Calculated properties

formula & space group & case & expt. & functional & remark & highest-frequency Γ mode without LO–TO splitting [cm⁻¹] \\
\hline
chalcopyrite MgSiN₂ & - & -3.6% biaxial strain in the (001) plane, other dimensions held & unstrained MgSiN2 (wurtzite-derived orthorhombic, Pna21): highest zone-centre phonon 1026 cm⁻¹ (powder, Raman) & DFT-PBEsol & without LO-TO splitting & 929 \\
ordered Ga₀.₅Al₀.₅P & R3m, no. 160 & - & - & DFT-PBE & without LO-TO splitting & 426 \\
Al4 S1 Se1 Te2 & Cm, no. 8 & - & - & PET-OMAD-S (machine-learned potential) & without LO-TO splitting & 433 \\
CuCl & Fm-3m & - & CuCl (F-43m): highest zone-centre phonon 166 cm⁻¹ (4.2 K, inelastic neutron scattering) & DFT-PBEsol & without LO-TO splitting & 59 \\
Cr2Ga & I4/mmm & on the lattice of Cr2Al & - & DFT-r2SCAN & without LO-TO splitting & 383 \\
Ca3GeSe4 & Pmmm & - & - & DFT-PBEsol & without LO-TO splitting & 230 \\
ScAl5N6 & C2/m & -1% uniaxial strain along [010] & - & DFT-PBEsol & without LO-TO splitting & 759 \\
ordered MoS₁.₅Se₀.₅ & P3m1, no. 156 & +3.6% shear strain between [11-20] and [0001] & - & PBE+D3(BJ) & without LO-TO splitting & 462 \\
GeSi3 & P3m1 & +2.4% biaxial strain in the (0001) plane & Si0.75Ge0.25 (diamond-type random alloy, Fd-3m): highest zone-centre phonon 502 cm⁻¹ (film, 300 K, Raman scattering) & GFN1-xTB (tight binding) & without LO-TO splitting & 404 \\
O3 W1 & P4̄2₁m, no. 113 & - & - & DFT-r2SCAN & without LO-TO splitting & 1058 \\
ordered HgS₀.₅Se₀.₅ & P3m1, no. 156 & - & - & DFT-PBE & without LO-TO splitting & 224 \\
W3MoS8 & P-6m2 & +0.5% uniaxial strain along [1-100] & - & GFN1-xTB (tight binding) & without LO-TO splitting & 449 \\
rhombohedral GeTe & - & - & highest zone-centre phonon 127 cm⁻¹ (rhombohedral ferroelectric, Raman scattering) & AM05 & without LO-TO splitting & 128 \\
wurtzite InSb & P6₃mc, no. 186 & - & InSb (zincblende, F-43m): highest zone-centre phonon 179.6 cm⁻¹ (300 K, polarized micro-Raman) & revPBE+D3(BJ) & without LO-TO splitting & 183 \\
N3 Sc2 Y1 & P3̄m1, no. 164 & - & - & PET-OMAD-S (machine-learned potential) & without LO-TO splitting & 633 \\
ordered AlP₀.₅As₀.₅ & P4̄m2, no. 115 & - & - & PET-OMat-S (machine-learned potential) & without LO-TO splitting & 404 \\
As1 Ga1 In1 Sb1 & R3m, no. 160 & - & - & DFT-PBE & without LO-TO splitting & 229 \\
Ga1 In1 O6 Y2 & P6̄m2, no. 187 & - & - & SevenNet-0+D3(BJ) (machine-learned potential) & without LO-TO splitting & 682 \\
rock-salt SnP & - & -4.5% uniaxial strain along [001], other dimensions held & - & MACE-MPA-0 (machine-learned potential) & without LO-TO splitting & 228 \\
S1 Sb2 Te2 & R3m, no. 160 & - & - & rev-vdW-DF2 & without LO-TO splitting & 197 \\
Co1 Pd1 Si2 & P2₁/m, no. 11 & - & - & MACE-MPA-0 (machine-learned potential) & without LO-TO splitting & 353 \\
InGa3Se3S & P3m1 & at 1 GPa & - & PET-OMat-S+D3(BJ) (machine-learned potential) & without LO-TO splitting & 316 \\
O3 Sr1 Ti1 & Amm2, no. 38 & - & O3 Sr1 Ti1 (cubic perovskite, Pm-3m): highest zone-centre phonon 544 cm⁻¹ (single crystal, 300 K, infrared ellipsometry) & DFT-PBE & without LO-TO splitting & 543 \\
zinc-blende CdTe & - & -1% uniaxial strain along [111] & unstrained CdTe (F-43m): highest zone-centre phonon 141 cm⁻¹ (Raman scattering) & DFT-PBEsol & without LO-TO splitting & 143 \\